Calculated properties

GGA-PBEsol gives a two-dimensional (2D) nanosheet of zirconium diselenide a cell parameter a of 3.742 Å, a mean distance to the closest neighbouring atom of 2.676 Å, a thickness between the outermost atoms of 3.159 Å, a shortest Zr–neighbor distance in the first coordination shell of 2.676 Å and a longest center-to-vertex distance in the Zr coordination polyhedron of 2.676 Å. rev-vdW-DF2 gives CdI2-type iron(II) iodide (biaxial ε_∥ = -1.5%, (0001) plane) a cell parameter a of 3.900 Å, a cell length c of 6.686 Å, a density of 5.837 g cm⁻³, a mean distance to the closest neighbouring atom of 2.787 Å, a shortest Fe–neighbor distance in the first coordination shell of 2.787 Å and a longest center-to-vertex distance in the Fe coordination polyhedron of 2.787 Å. Experimentally, unstrained FeI2 (CdI2 type, P-3m1) has a = 4.04, c = 6.74 Å. Experimentally, unstrained FeI2 (hexagonal, P-3m1) has a density of 5315 kg/m³ (298 K). GGA-PBE predicts that rutile germanium dioxide in P42/mnm, no. 136 (biaxial ε_∥ = +1.5%, (110) plane) has a cell parameter a of 4.513 Å, a cell length c of 2.950 Å, a density of 5.784 g cm⁻³, a mean distance to the closest neighbouring atom of 1.918 Å, a shortest O–neighbor distance in the first coordination shell of 1.911 Å and a longest center-to-vertex distance in the O coordination polyhedron of 1.985 Å. In experiments on unstrained GeO2 (tetragonal, P42/mnm), a = 4.4, c = 2.9 Å. In experiments on unstrained GeO2 (α, tetragonal, P42/mnm), the density is 6.239 g/cm³ (293 K). GGA-PBE gives Cs2TiWCl6 in P-3m1 a cell parameter a of 7.899 Å, a cell length c of 5.235 Å, a density of 4.170 g cm⁻³ and a mean distance to the closest neighbouring atom of 2.723 Å. rev-vdW-DF2 predicts that WTiSe2Te2 in P3m1, no. 156 has a cell parameter a of 3.492 Å, a cell length c of 13.43 Å, a density of 7.550 g cm⁻³ and a mean distance to the closest neighbouring atom of 2.624 Å. GGA-PBE predicts that Pt4PbBi2Sb in Pmm2, no. 25 (biaxial ε_∥ = +3%, (001) plane) has a cell parameter a of 4.496 Å, a b-axis length of 5.734 Å, a cell length c of 7.305 Å, a density of 13.47 g cm⁻³, a mean distance to the closest neighbouring atom of 2.838 Å and a shortest Pb–neighbor distance in the first coordination shell of 2.911 Å. GGA-PBEsol predicts that CuPt-type GaAs0.5Sb0.5 has a cell parameter a of 4.167 Å, a cell length c of 20.44 Å, a density of 5.447 g cm⁻³, a mean distance to the closest neighbouring atom of 2.503 Å, a shortest As–neighbor distance in the first coordination shell of 2.450 Å and a longest center-to-vertex distance in the As coordination polyhedron of 2.522 Å. GGA-PBEsol gives ordered Ga0.5Al0.5N in P3m1, no. 156 a cell parameter a of 3.146 Å, a cell length c of 5.096 Å, a density of 4.741 g cm⁻³ and a mean distance to the closest neighbouring atom of 1.909 Å. GGA-PBE predicts that silica in I41/amd, no. 141 has a cell parameter a of 3.525 Å, a cell length c of 8.534 Å, a density of 3.763 g cm⁻³ and a mean distance to the closest neighbouring atom of 1.773 Å. Experiment gives SiO2 (amorphous, silica glass) a density of 2.21 g/cm³. GGA-PBEsol gives HfMn3Fe3SiGe5 in P2 (+0.8% biaxial strain in the (100) plane) a cell parameter a of 4.934 Å, a b-axis length of 8.023 Å, a cell length c of 5.000 Å, a density of 8.723 g cm⁻³, a mean distance to the closest neighbouring atom of 2.491 Å and a shortest Ge–neighbor distance in the first coordination shell of 2.454 Å. GGA-PBE predicts that ordered LiTa0.5Nb0.5O3 in R3, no. 146 (biaxial ε_∥ = -1.2%, (0001) plane) has a cell parameter a of 5.124 Å, a cell length c of 14.04 Å, a density of 5.986 g cm⁻³, a mean distance to the closest neighbouring atom of 1.927 Å, a shortest O–neighbor distance in the first coordination shell of 1.897 Å and a longest center-to-vertex distance in the O coordination polyhedron of 2.287 Å. GGA-PBE gives NbV2WSi8 in Pmmm a cell parameter a of 3.196 Å, a b-axis length of 6.414 Å, a cell length c of 7.930 Å, a density of 6.162 g cm⁻³, a mean distance to the closest neighbouring atom of 2.573 Å and a shortest Si–neighbor distance in the first coordination shell of 2.508 Å. GGA-PBEsol predicts that ordered Ge1.5Si1.5N4 in Pm, no. 6 (-0.5% strain applied along the [001] axis) has a cell parameter a of 7.859 Å, a b-axis length of 3.008 Å, a cell length c of 7.819 Å, a density of 4.270 g cm⁻³, a mean distance to the closest neighbouring atom of 1.768 Å and a shortest Ge–neighbor distance in the first coordination shell of 1.818 Å. GGA-PBEsol predicts that TlInAsBr in Fmmm, no. 69 (biaxial ε_∥ = -1%, (100) plane) has a cell parameter a of 7.100 Å, a b-axis length of 10.72 Å, a cell length c of 11.53 Å, a density of 7.178 g cm⁻³, a mean distance to the closest neighbouring atom of 2.844 Å and a shortest As–neighbor distance in the first coordination shell of 2.651 Å. GGA-PBE gives ordered Sc0.6In0.4N in R-3m, no. 166 (biaxial ε_∥ = +1.5%, (0001) plane) a cell parameter a of 3.313 Å, a cell length c of 39.04 Å, a density of 5.834 g cm⁻³, a mean distance to the closest neighbouring atom of 2.294 Å, a shortest Sc–neighbor distance in the first coordination shell of 2.273 Å and a longest center-to-vertex distance in the Sc coordination polyhedron of 2.306 Å. GGA-PBE predicts that HfV2MoN4 in P2/m, no. 10 (biaxial ε_∥ = -0.8%, (001) plane) has a cell parameter a of 4.923 Å, a b-axis length of 2.863 Å, a cell length c of 5.579 Å, a density of 9.130 g cm⁻³, a mean distance to the closest neighbouring atom of 2.133 Å and a shortest V–neighbor distance in the first coordination shell of 2.128 Å. r2SCAN+D3(BJ) predicts that AlB3N4 in C2/m has a cell parameter a of 27.03 Å, a b-axis length of 2.613 Å, a cell length c of 4.455 Å, a density of 2.448 g cm⁻³, a mean distance to the closest neighbouring atom of 1.492 Å and a conventional unit cell angle β of 95.40 deg. r²SCAN gives AuCu2Sn3 in Cm, no. 8 (biaxial ε_∥ = -0.75%, (001) plane) a cell parameter a of 12.60 Å, a b-axis length of 4.203 Å, a cell length c of 9.051 Å, a density of 9.428 g cm⁻³, a mean distance to the closest neighbouring atom of 2.608 Å and a shortest Cu–neighbor distance in the first coordination shell of 2.492 Å. GGA-PBEsol gives cesium silver bismuth bromide in P4/mmm, no. 123 a cell parameter a of 5.621 Å, a cell length c of 11.40 Å, a density of 4.896 g cm⁻³, a mean distance to the closest neighbouring atom of 2.980 Å, a shortest Ag–neighbor distance in the first coordination shell of 2.811 Å and a longest center-to-vertex distance in the Ag coordination polyhedron of 2.881 Å. GGA-PBEsol predicts that WMoRu6 in P-6m2 (+2% biaxial strain in the (0001) plane) has a cell parameter a of 5.550 Å, a cell length c of 4.262 Å, a density of 12.95 g cm⁻³, a mean distance to the closest neighbouring atom of 2.665 Å, a shortest Ru–neighbor distance in the first coordination shell of 2.662 Å and a longest center-to-vertex distance in the Ru coordination polyhedron of 2.785 Å. GGA-PBE predicts that RuCo3Si8 in C2/m (at 5 GPa) has a cell parameter a of 12.67 Å, a b-axis length of 3.776 Å, a cell length c of 6.655 Å, a density of 5.296 g cm⁻³, a mean distance to the closest neighbouring atom of 2.310 Å and a shortest Ru–neighbor distance in the first coordination shell of 2.418 Å. GGA-PBE predicts that copper indium oxide in R3m, no. 160 (-0.75% strain applied along the [11-20] axis) has a cell parameter a of 3.489 Å, a cell length c of 16.36 Å, a density of 6.122 g cm⁻³, a mean distance to the closest neighbouring atom of 2.065 Å, a shortest In–neighbor distance in the first coordination shell of 2.118 Å and a longest center-to-vertex distance in the In coordination polyhedron of 2.141 Å. GGA-PBE predicts that Ba2Ge in Pnma, no. 62 (-1% strain applied along the [100] axis) has a cell parameter a of 8.485 Å, a b-axis length of 5.477 Å, a cell length c of 10.25 Å, a density of 4.843 g cm⁻³, a mean distance to the closest neighbouring atom of 3.365 Å and a shortest Ba–neighbor distance in the first coordination shell of 3.352 Å. In experiments on Ba2Ge (Pnma), a = 8.38, b = 5.48, c = 10.04 Å (diffraction, on the paper's own axes). GGA-PBEsol gives FeAu7 in I4/mmm, no. 139 (-2% strain applied along the [110] axis) a cell parameter a of 5.672 Å, a cell length c of 8.219 Å, a density of 18.02 g cm⁻³, a mean distance to the closest neighbouring atom of 2.836 Å, a shortest Fe–neighbor distance in the first coordination shell of 2.836 Å and a longest center-to-vertex distance in the Fe coordination polyhedron of 2.889 Å.